First-principles data

With r2SCAN, we obtain for Sc2Ni2B2C3 (I4/mmm) an enthalpy of formation of -0.41 eV/atom.

With an optimally tuned hybrid with spin-orbit coupling, we obtain for CaNb$_{2}$O$_{6}$ (P$\bar{3}$) a calculated band-gap energy of 6.15 eV.

With r2SCAN, we obtain for TcRh2 (P-3m1) a crystal density of 12.13 g/cm^3, a formation energy ΔE$_{cp}$ relative to the most competing phases of 84 meV atom⁻¹, a cohesive energy of 5.80 eV/atom and a total DOS at the Fermi energy of 0.94 per eV per atom.

Experimentally, BiSe (P-3m1) has a formation enthalpy of -48.1 kJ/mol, or -0.249 eV/atom (298.15 K, direct synthesis calorimetry). With r²SCAN+rVV10, we obtain for nevskite (BiSe) (P$\bar{3}$m1) an enthalpy of formation of -0.36 eV/atom.

With r2SCAN, we obtain for AcLaO$_{2}$ (P4/mmm) a V/N of 18.2 Å³/atom.

Calculations on BCuPt (R3m) with r²SCAN+rVV10 yield a V/N of 11.8 Å³/atom.

With r2SCAN, we obtain for B$_{4}$NbTa (Immm) an enthalpy of formation of -0.72 eV/atom.

Calculations on AlRbSiTe$_{4}$ (I222) with r2SCAN yield a high-frequency dielectric constant ε$_{∞}$ (r2SCAN) of 5.43.

Calculations on KAg2As (P4/nmm) with HSE06 with spin-orbit coupling yield an E$_{g}$,dir − E$_{g}$ (HSE06+SOC) of 0.11 eV and a HSE06 energy gap without minus with spin-orbit interaction of 0.02 eV.

Calculations on CaN$_{4}$Pa$_{2}$ (P2/m) with r2SCAN yield a V/N of 17.8 Å³/atom.

With r2SCAN, we obtain for K2Pb2O3 (R-3m) (remark: without LO-TO splitting) a top zone-centre optical mode of 660 cm⁻¹.

Calculations on AsNiSb (Pmn2$_{1}$) with r2SCAN yield a crystal density of 7.60 g/cm^3, a formation energy ΔE$_{cp}$ relative to the most competing phases of 11 meV atom⁻¹, a cohesive energy of 3.58 eV/atom and a total DOS at the Fermi energy of 0.43 per eV per atom.

With r2SCAN, we obtain for PRhTh (I4$_{1}$md) an enthalpy of formation of -1.44 eV/atom.

In experiments on As2Cs2Si (Ibam), the volume is 35.06 Å³/atom (diffraction). Calculations on As$_{2}$Cs$_{2}$Si (Ibam) with r²SCAN+rVV10 yield a V/N of 35.0 Å³/atom.

With r2SCAN, we obtain for RbCaSb (P4/nmm) a highest hole effective mass in any crystal direction of 31.43 m_e, a splitting between the top two valence bands at the VBM of 0.24 eV, a minimum energy separation to the next conduction band for states near the CBM of 0.00 eV, a minimum VB1–VB2 splitting over states near the VBM of 0.02 eV and an average effective mass of the heavier carrier of 3.14 m_e.

With r²SCAN+rVV10, we obtain for In$_{13}$N$_{3}$ (P3m1) a V/N of 22.2 Å³/atom.